Computed values

Calculations on rhombohedral InScGaAlO6 (space group R3, No. 146) (superlattice with a 1 + 1 repeat) with MACE-MPA-0 (machine-learned potential) yield a ΔEf of -2.60 eV atom⁻¹. Calculations on a 2D sheet of ordered GaSe0.5S0.5 (bilayer, parallel stacking, S over Ga) with LDA (remark: doubtful) yield an ionisation energy of 5.47 eV. With PET-OMat-S (machine-learned potential), we obtain for orthorhombic TiSnO4 (space group Cmmm, No. 65) (superlattice with a 1 + 1 repeat) a B0 of 187 GPa. Calculations on Cd4TeSSe2 (space group P3m1) (1 + 1 superlattice) with PBE+D3(BJ) yield a cell volume per atom of 29.6 Å³/atom. With r2SCAN, we obtain for monoclinic Au3CuSb4 (space group P2/m, No. 10) a cell volume per atom of 22.6 Å³/atom. With TPSS, we obtain for hexagonal ZrMoN2 (space group P-6m2, No. 187) a density of states within about 0.4 eV of the Fermi energy of 0.279 states/eV per atom. Calculations on orthorhombic ZrTiTa2W2 (space group Pmna, No. 53) (superlattice with a 2 + 2 repeat) with r2SCAN yield a ΔEf of 0.16 eV atom⁻¹. With LDA, we obtain for a sheet of CdF2 (two layers, turned 180°, F over F) an ionisation energy of 9.14 eV. Calculations on hexagonal LiScSeS (space group P-6m2, No. 187) (superlattice with a 1 + 1 repeat) with HSE06 yield a calculated electronic band gap of 1.76 eV. With PBEsol, we obtain for tetragonal Ta2Nb2CN2 (space group I-4m2, No. 119) (superlattice with a 1 + 1 repeat) a calculated density of 11.79 g/cc, a nearest-neighbor distance averaged over all atoms of 2.165 Å, a unit-cell parameter a of 4.383 Å, a c-axis length of 8.620 Å, an average bond length from Nb to its 4 closest atoms of 2.190 Å and an average bond length from Ta to its 4 closest atoms of 2.173 Å. Calculations on Al4SbAs3 (space group P3m1) with r2SCAN yield a ΔEf of -0.50 eV atom⁻¹. With PBEsol, we obtain for orthorhombic FeCoPdNi (space group Pmmm, No. 47) a net magnetic moment μ of 1.38 Bohr magnetons per atom. When Fe0.25Co0.25Ni0.25Pd0.25 (alloy, Fm-3m) is measured, the saturation moment per atom is 1.478 μB (magnetization isotherm at 50 K). Calculations on orthorhombic CdHgSSe (space group P222, No. 16) (superlattice with a 2 + 2 repeat) with PET-MAD-S 1.6 (machine-learned potential) yield a B0 of 52 GPa. With r2SCAN, we obtain for a 2D sheet of InTe (indium(II) telluride) (remark: doubtful: it includes the strain energy of another functional's geometry) a ΔEf of -0.46 eV atom⁻¹. With PBE, we obtain for a sheet of SnBiSbS4 (two layers, turned 180°, S over a deeper S) (remark: doubtful) a CBM depth below vacuum of 5.14 eV. With PBEsol, we obtain for CuPt-ordered GaP0.5As0.5 a me* of 0.08 m₀.